V2ZnO4 [I41/a, #88] / r²SCAN+U / V/N 10.6 Å³/atom; vs lab value: V2ZnO4 (Fd-3m): volume 10.62 Å³/atom (diffraction)
HfMo2Mn [C2] / r2SCAN / V/N 17.0 Å³/atom
HfSn2O6 [P42/mnm] / r²SCAN+rVV10 / V/N 12.2 Å³/atom
Hg4SiO4 [P-421c, #114] / r²SCAN+rVV10 / V/N 18.2 Å³/atom
CrVGe2 [P21/m, #11] / r2SCAN / V/N 15.5 Å³/atom
SrCu3O4 [Cmmm] / r²SCAN+U / V/N 13.3 Å³/atom
ZrZnBi2O6 [P21/c, #14] / r²SCAN+rVV10 / V/N 13.7 Å³/atom
VO2F [P21/m, #11], no spin / r²SCAN+U / V/N 12.5 Å³/atom
SbB2O2F5 [P-1, #2] / r²SCAN+rVV10 / V/N 12.5 Å³/atom
AuSr3PO2 [Cmme, #67] / r2SCAN / V/N 21.7 Å³/atom
Cu2Mo2Te5 [P312] / r²SCAN+rVV10 / V/N 23.9 Å³/atom
AlMgPO [P2, #3] / r²SCAN+rVV10 / V/N 15.4 Å³/atom
Ag3B7O13Br [F-43c, #219] / r2SCAN / V/N 9.9 Å³/atom
ScGa5As [I-4m2] / r2SCAN / V/N 19.2 Å³/atom
HgCuCl4 [P21/c, #14] / r²SCAN+rVV10 / V/N 21.9 Å³/atom
Zr2SiO6 [P2/c, #13] / r2SCAN / V/N 12.0 Å³/atom
V2HfO5 [Cmcm, #63] / r²SCAN+U / V/N 12.3 Å³/atom
MgCuCsF6 [Cm, #8] / r²SCAN+U / V/N 14.7 Å³/atom
GaMnBO5 [P21/c, #14] / r²SCAN+U / V/N 8.9 Å³/atom
Ta5ZrC2 [P21/m, #11] / r2SCAN / V/N 15.5 Å³/atom
CuSrN [P4/mmm, #123], no spin / r2SCAN / V/N 17.7 Å³/atom; vs lab value: CuSrN (Pnma): volume 17.92 Å³/atom (diffraction)
In3LaO6 [P21/m, #11] / r2SCAN / V/N 13.0 Å³/atom
Nb3Hf5 [Pmmn, #59] / r2SCAN / V/N 20.7 Å³/atom
Fe3Co4Sn [P4/mmm] / r2SCAN / V/N 12.4 Å³/atom